1. Sr4Co3O10 [P21/c]: DFT (r2SCAN) atomic volume 12.2 A^3/atom
2. Sc4Co3Ru [P4/mmm]: DFT (r2SCAN) atomic volume 15.7 A^3/atom
3. Ca2PI [R-3m]: r²SCAN+rVV10 atomic volume 29.2 A^3/atom [measured: volume = 29.75 Å³/atom (diffraction)]
4. Ba24Ge7O36(CO4) [I-4m2]: DFT (r2SCAN) atomic volume 17.1 A^3/atom
5. Sc6TeSe5 [C2/m]: DFT (r2SCAN) atomic volume 21.2 A^3/atom
6. MgZn2Se3 [Cc]: DFT (r2SCAN) atomic volume 23.9 A^3/atom
7. Sr2NiGa [R3m]: r²SCAN+rVV10 atomic volume 31.4 A^3/atom
8. La3Ni4P4 [Immm]: DFT (r2SCAN) atomic volume 17.3 A^3/atom
9. Ba8Bi4O17 [Cm]: r²SCAN+rVV10 atomic volume 17.7 A^3/atom
10. CaTa3S6 [P63/mcm]: DFT (r2SCAN) atomic volume 20.8 A^3/atom
11. La4RuAg [F-43m]: r²SCAN+rVV10 atomic volume 28.5 A^3/atom
12. Sc5O2 [C2/c]: DFT (r2SCAN) atomic volume 16.7 A^3/atom